{"compound": "RbKNaAs", "space_group": "P63mc", "method": "PET-OMAD-S (machine-learned potential)", "minimum optical phonon frequency ω_min at the Γ point (imaginary modes negative) [cm⁻¹]": 45.28}
{"compound": "Ca3VO4", "space_group": "Cmmm", "method": "r2SCAN-L", "remark": "not the ground state", "largest on-site spin moment [Bohr magnetons]": 2.549}
{"compound": "Ga2BiSbS8", "space_group": "Cmmm", "method": "DFT (PBEsol)", "density of states N(E) averaged over approximately EF ± 0.4 eV [states/eV per atom]": 0.526}
{"compound": "PbSi5", "space_group": "C2/m", "system": "(001) biaxial strain, ε = +2.4%", "method": "PET-OMAD-S (machine-learned potential)", "volume per atom [Å3/atom]": 23.5}
{"compound": "Rb2CAs2", "space_group": "C2/m", "method": "r2SCAN meta-GGA", "mass per unit volume [g/cm3]": 3.124, "⟨dNN⟩ [Å]": 2.333, "cell parameter a [Å]": 7.302, "unit-cell edge length b [Å]": 7.179, "c-axis lattice parameter [Å]": 7.075, "angle between the a and c axes of the conventional cell [°]": 107.4}
{"compound": "ZnLa2SiO6", "space_group": "R-3", "method": "HSE06 hybrid DFT", "calculated band gap [eV]": 5.72}
{"compound": "CaPdF5", "space_group": "C2/c", "method": "r2SCAN meta-GGA", "minimum optical phonon frequency ω_min at the Γ point (imaginary modes negative) [cm⁻¹]": 21.29}
{"compound": "WRhAl", "space_group": "P3112", "method": "SevenNet-l3i5 (machine-learned potential)", "volume per atom [Å3/atom]": 15.0}
{"compound": "ordered Mg0.25Cd0.75Te", "space_group": "Amm2", "method": "r2SCAN meta-GGA", "mass per unit volume [g/cm3]": 5.188, "⟨dNN⟩ [Å]": 2.820, "cell parameter a [Å]": 4.626, "unit-cell edge length b [Å]": 9.241, "c-axis lattice parameter [Å]": 13.05, "mean interatomic distance between cadmium and its 4 nearest neighbouring atoms [Å]": 2.839}
{"compound": "YGeS", "space_group": "P4/nmm", "method": "HSE06 hybrid DFT", "bulk elastic modulus [GPa]": 85}
{"compound": "Cu3AsTe4", "space_group": "I-42m", "method": "PET-OMat-S (machine-learned potential)", "remark": "without LO-TO splitting", "top zone-centre optical mode [cm⁻¹]": 183}
{"compound": "V2Sn", "space_group": "I4/mmm", "method": "r2SCAN meta-GGA", "stiffness matrix element C13 [GPa]": 113.3, "stiffness matrix element C33 [GPa]": 244.4, "stiffness matrix element C44 [GPa]": 97.68, "Poisson's ratio νH in the Hill approximation": 0.292, "vL (polycrystal) [km/s]": 5.821, "S-wave velocity of the polycrystalline material [km/s]": 3.153}
{"compound": "ScVO2Cl2", "space_group": "Pmm2", "method": "HSE06+D3(BJ)", "remark": "doubtful: it includes the strain energy of another functional's geometry", "ΔH_mix relative to ScOCl (Pmmn) and VOCl (Pmmn) [meV atom⁻¹]": 18.18}
{"compound": "Sr2TiAlO6", "space_group": "Fm-3m", "method": "DFT (PBEsol)", "density of states N(E) averaged over approximately EF ± 0.2 eV [states/eV per atom]": 0.440, "GH [GPa]": 104.8, "Young's modulus E in the Hill approximation [GPa]": 261.7, "stiffness matrix element C11 [GPa]": 308.7, "stiffness matrix element C12 [GPa]": 105.8, "stiffness matrix element C44 [GPa]": 107.1}
{"compound": "BaCd2", "space_group": "P6/mmm", "method": "r2SCAN meta-GGA", "remark": "doubtful: it relaxed to a cell whose proportions differ from the given one's by over 8%; without LO-TO splitting", "top zone-centre optical mode [cm⁻¹]": 109}
{"compound": "CsHgInBr6", "space_group": "P312", "system": "fixed CsHgInCl6 cell", "method": "r2SCAN meta-GGA", "⟨dNN⟩ [Å]": 2.746, "⟨d⟩ from the Br site to its 2 NNs [Å]": 2.707}
{"compound": "BaZnGa2Ge", "space_group": "I-4m2", "method": "r2SCAN+rVV10", "ρλ product along [001] [10⁻¹⁶ Ω m²]": 39.33}
{"compound": "Hf2SnPtTe8", "space_group": "P3m1", "method": "rVV10", "density of states N(E) averaged over approximately EF ± 0.4 eV [states/eV per atom]": 0.379, "GH [GPa]": 15.57, "Young's modulus E in the Hill approximation [GPa]": 40.62, "stiffness matrix element C11 [GPa]": 77.00, "stiffness matrix element C12 [GPa]": 27.40, "stiffness matrix element C13 [GPa]": 19.23}
{"compound": "Ag5Au", "space_group": "Pmmm", "method": "r2SCAN meta-GGA", "density of states N(E) averaged over approximately EF ± 0.4 eV [states/eV per atom]": 0.247, "maximum zone-centre vibrational frequency of the computational cell [cm⁻¹]": 161.2}
{"compound": "RbNaS", "space_group": "P4/nmm", "system": "-1% uniaxial strain along [001]", "method": "PBEsol+D3(BJ)", "E_strain [meV atom⁻¹]": 0.298, "uniaxial stress (tension positive) [GPa]": -0.292}
{"compound": "BaAg2Sn2", "space_group": "Fmmm", "method": "HSE06 hybrid DFT", "volume per atom [Å3/atom]": 27.2, "measured": "BaAg2Sn2 (I4/mmm): volume = 26.26 Å³/atom (diffraction)"}
{"compound": "CuCdAlS3", "space_group": "Cm", "system": "(001) biaxial strain, ε = -2%", "method": "r2SCAN-L", "calculated Eg^dir [eV]": 0.929}
{"compound": "PbGe2F6", "space_group": "C2/m", "method": "PET-MAD-S 1.6 (machine-learned potential)", "volume per atom [Å3/atom]": 17.1}
{"compound": "Ga2AlP2Sb", "space_group": "I-4m2", "method": "TM", "formation energy [eV atom⁻¹]": -0.27}